Calculated properties

compound & symmetry & case & functional & remark & result & experiment \\
\hline
ZrGe2O6 & C2/c & Bi substituting for Zr, 1 in 4 & DFT-r2SCAN & - & lattice constant a 10.27 Å; lattice constant b 9.393 Å; lattice constant c 5.653 Å; mean distance from the doped site to its 6 nearest neighbours 2.253 Å; change in volume per atom 0.582 % & - \\
Ta-Ru-Fe compound Ta$_2$RuFe$_3$ & #194 & (10$\bar{1}$0) surface plane, film 12.4 angstroms in thickness & DFT (LDA) & - & magnetic moment 0.57 μB/atom & - \\
chalcopyrite AgInSe2 & I-42d & - & SOGGA & - & volume 27.0 Å³/atom & volume = 27.27 Å³/atom (diffraction) \\
molybdenum gallium carbide Mo$_2$Ga$_2$C & #194 & Ti at the Mo position, 1-in-16 replacement & DFT-r2SCAN & - & lattice constant a 3.040 Å; lattice constant c 18.02 Å; mean distance from the doped site to its 3 nearest neighbours 2.096 Å; change in volume per atom 0.056 % & - \\
chalcopyrite ZnSnAs2 & I-42d & Pd substituting for Zn, 1 in 8 & DFT-r2SCAN & - & computed gap between filled and empty levels 0.000 eV & - \\
scandium indium nitride Sc$_5$InN$_6$ & #47 & neutral N self-interstitial, 48-atom supercell & DFT-HSE06 & - & computed widest gap near the Fermi level 1.262 eV; computed gap between filled and empty levels 1.262 eV; net spin moment of the cell 1 μB; largest spin moment on one atom 0.204 μB & - \\
Sc4SiPS2 & I-4m2 & (100) surface, 13.1 Å film & DFT-r2SCAN & - & work function 3.58 eV & - \\
Ag$_2$HgSe$_3$SiTe & #8 & (010) surface plane, film 16.7 angstroms in thickness & mBEEF & doubtful: it includes the strain energy of another functional's geometry & surface energy 0.17 J/m2 & - \\
Ta3VW4 & P4/mmm & (110) surface, 9.0 Å film & DFT-PBEsol & - & work function 4.81 eV & - \\
Fe-Pt compound FePt$_3$ & #139 & - & DFT (LDA) & - & computed band gap 0.00 eV & - \\
niobium iron boride Nb$_2$FeB$_2$ & #127 & neutral Nb monovacancy, 30-atom supercell & DFT-PBEsol & - & density of states within about 0.4 eV of the Fermi level 0.585 states/eV per atom; spin polarisation near the Fermi level 29.69 %; net spin moment of the cell 5.952 μB; largest spin moment on one atom 1.490 μB & - \\
CNS$_2$Y$_4$ & #10 & - & HISS & - & density of states within about 0.4 eV of the Fermi level 0.199 states/eV per atom & - \\
ScNi2Al2 & P4/nmm & (100) surface, 7.6 Å film & r2SCAN-L & - & work function 4.15 eV & - \\
Y-Pd-Sn compound YPdSn & #157 & Pt at the Pd position (next to 6 Sn and 3 Y), 1-in-9 replacement & DFT-r2SCAN & - & lattice constant a 7.497 Å; lattice constant c 4.016 Å; mean distance from the doped site to its 9 nearest neighbours 2.873 Å; change in volume per atom -0.014 % & - \\
shcherbinaite (vanadium pentoxide) & - & (100) surface plane, film 7.1 angstroms in thickness & DFT-PBEsol & - & electron affinity 5.64 eV & V2O5 (Pmmn): electron affinity = 6.46 eV \\
AgCNO & #11 & Ge at the N position, 1-in-8 replacement & HSE06+D3(BJ) & doubtful: it includes the strain energy of another functional's geometry & substitution energy 2.67 eV & - \\
Pb$_5$SSe$_5$Sn & #1 & neutral S-on-Se antisite defect (site 3 of 5), 36-atom supercell & DFT (LDA) & - & computed widest gap near the Fermi level 0.281 eV; computed gap between filled and empty levels 0.281 eV & - \\
Fe-Pd compound FePd$_8$ & #139 & (110) surface plane, film 11.6 angstroms in thickness & BEEF-vdW & - & magnetic moment 0.64 μB/atom & - \\
sodium thallium bismuth iodide NaTl$_2$BiI$_6$ & #146 & - & PET-OMat-S (machine-learned potential) & - & shear modulus (Hill average) 3.13 GPa; Young's modulus (Hill average) 8.59 GPa; elastic constant C11 16.90 GPa; elastic constant C12 11.58 GPa; elastic constant C13 8.74 GPa; elastic constant C33 12.67 GPa & - \\
yttrium molybdenum oxide Y$_6$MoO$_{12}$ & #148 & P at the O position (next to 4 Y), 1-in-36 replacement & DFT-r2SCAN & - & lattice constant a 9.840 Å; lattice constant c 9.352 Å; change in volume per atom 2.062 % & - \\
cesium magnesium bromide & #194 & (10$\bar{1}$0) surface plane, film 13.1 angstroms in thickness & DFT-HSE06 & - & ionization potential 6.56 eV & - \\
Hf2NiSi2 & C2/m & neutral Hf vacancy (8-fold site), 30-atom cell & r2SCAN+rVV10 & doubtful: the average over energy may be far from the value at the Fermi level itself, and can even change the other way & density of states within about 0.4 eV of the Fermi level 0.462 states/eV per atom & - \\
titanium cobalt silicide TiCoSi & #11 & (010) surface plane, film 3.6 angstroms in thickness & DFT-r2SCAN & doubtful & work function 3.94 eV & - \\
rubidium platinum telluride Rb$_2$PtTe$_2$ & #12 & Li at the Pt position, 1-in-7 replacement & DFT-r2SCAN & doubtful & net spin moment of the cell 0.154 μB; largest spin moment on one atom 0.075 μB & - \\